KIF [I4/mmm] by r²SCAN+rVV10 -> volume 26.9 Å³/atom
K2Cd(N3)4 [I-4] by r²SCAN -> volume 18.0 Å³/atom
Lu3YO6 [P21/m] by r²SCAN+rVV10 -> volume 12.0 Å³/atom
NaFePdF6 [P312] by r²SCAN+rVV10 -> volume 12.2 Å³/atom
TlSrTaO4 [Cmcm] by HSE -> volume 14.9 Å³/atom
cubic Laves phase YNi2 by r²SCAN -> volume 15.1 Å³/atom; vs experiment: volume = 15.43 Å³/atom (diffraction)
CaMn3GeO8 [Cm] by r²SCAN -> volume 11.0 Å³/atom
CrN [R-3m] by r²SCAN -> volume 8.9 Å³/atom; vs experiment: CrN (Fm-3m): volume = 8.92 Å³/atom (diffraction)
Yb-124 (Ba2YbCu4O8) by r²SCAN -> volume 13.3 Å³/atom
BaSnS2 [P21/c] by r²SCAN -> volume 29.0 Å³/atom; vs experiment: volume = 28.57 Å³/atom (diffraction)
ScZr2Sb [P42/mmc] by r²SCAN -> volume 22.2 Å³/atom
Rb2HfS3 [Cmc21] by GGA-PBE -> volume 31.7 Å³/atom